DFT results

1. AlB3N3P [Pmm2]: DFT-LDA (remark: doubtful: it includes the strain energy of another functional's geometry) energy of formation -0.7 eV/atom
2. SnAu [Pm-3m]: DFT (PBEsol) energy of formation -0.1 eV/atom; vs measured: SnAu (hexagonal, P63/mmc): formation enthalpy = -30.5 kJ/mol (298 K)
3. SnGe2Sb2Se6 [R3m]: r2SCAN+rVV10 energy of formation -0.2 eV/atom
4. HfSi3C4 [P3m1]: MACE-MPA-0 (machine-learned potential) energy of formation -0.1 eV/atom
5. MoSnS2Se2 [P3m1]: r2SCAN+rVV10 energy of formation -0.4 eV/atom
6. TaSiC2 [P3m1]: rSCAN (remark: doubtful: it includes the strain energy of another functional's geometry) energy of formation -0.1 eV/atom
7. Mg2Pb3S4Se [Imm2]: rev-vdW-DF2 (remark: doubtful: it includes the strain energy of another functional's geometry) energy of formation -0.9 eV/atom
8. AlPtMo6 [P-4m2]: SevenNet-0 (machine-learned potential) energy of formation -0.3 eV/atom
9. Bi2PrO4I [P4/mmm]: r2SCAN meta-GGA (remark: doubtful: it includes the strain energy of another functional's geometry) energy of formation -2.1 eV/atom
10. MgZn5S6 [P3m1]: DFT (PBE) (remark: doubtful: it includes the strain energy of another functional's geometry) energy of formation -0.9 eV/atom
11. Ti2VZrSi4 [Cmmm]: DFT (PBEsol) energy of formation -0.5 eV/atom
12. AlBNAs [P-6m2]: DFT-LDA energy of formation -0.3 eV/atom
13. vanadium(II) selenide [Fm-3m], NaCl-type starting structure: PET-OMat-S (machine-learned potential) (remark: not the ground state) energy of formation -0.3 eV/atom
14. AlFe3B [Pm-3m]: DFT (PBE) (remark: doubtful: it includes the strain energy of another functional's geometry) energy of formation -0.1 eV/atom
15. PtAl2 [P4/mmm]: DFT (PBE) energy of formation -0.6 eV/atom; vs measured: PtAl2 (Fm-3m): formation enthalpy = -252 kJ/mol (quoted from the de Boer and Pretorius compilations)
16. LaSi2TaO8 [I-4m2]: r2SCAN+D3(BJ)-ATM energy of formation -3.1 eV/atom
17. LaScAl2O6 [I-42m]: r2SCAN meta-GGA (remark: doubtful: it includes the strain energy of another functional's geometry) energy of formation -3.5 eV/atom
18. Sn3CdO4 [P4mm]: PBE+D3(BJ) energy of formation -1.2 eV/atom
19. W4SSe7 [Pm]: r2SCAN+rVV10 (remark: doubtful: it includes the strain energy of another functional's geometry) energy of formation -0.6 eV/atom
20. Cr3Te4 [C2/m]: MACE-MPA-0 (machine-learned potential) energy of formation -0.2 eV/atom
21. ZnSn2O3 [P4mm]: rev-vdW-DF2 energy of formation -1.3 eV/atom
22. Ag19Eu5B6 [P6/mmm]: PBE+U energy of formation 0.2 eV/atom
23. WTaSe2Te2 [P3m1]: r2SCAN+rVV10 (remark: doubtful: it includes the strain energy of another functional's geometry) energy of formation -0.5 eV/atom
24. Sn5CdMg2O8 [Pm]: r2SCAN+D3(BJ) energy of formation -1.7 eV/atom
25. Mn2LiNaO4 [P2/m]: DFT (PBE) energy of formation -1.8 eV/atom
26. WSbBr [P-6m2]: PBE+D3(BJ) energy of formation 0.3 eV/atom
27. VSrBa2O5 [I4/mcm]: PBE+U energy of formation -2.9 eV/atom
28. Sn4Cu3Au [Pmma]: r2SCAN meta-GGA energy of formation 0.0 eV/atom
29. Ag5AuSn2 [Amm2]: SevenNet-0 (machine-learned potential) energy of formation -0.1 eV/atom
30. Li8GeO6 [R-3]: SevenNet-l3i5 (machine-learned potential) energy of formation -1.9 eV/atom
31. AlAgGe2O6 [R-3]: PW91 (remark: doubtful: it includes the strain energy of another functional's geometry) energy of formation -1.7 eV/atom
32. Mn2SrO4 [Pnma]: PBE+U energy of formation -2.3 eV/atom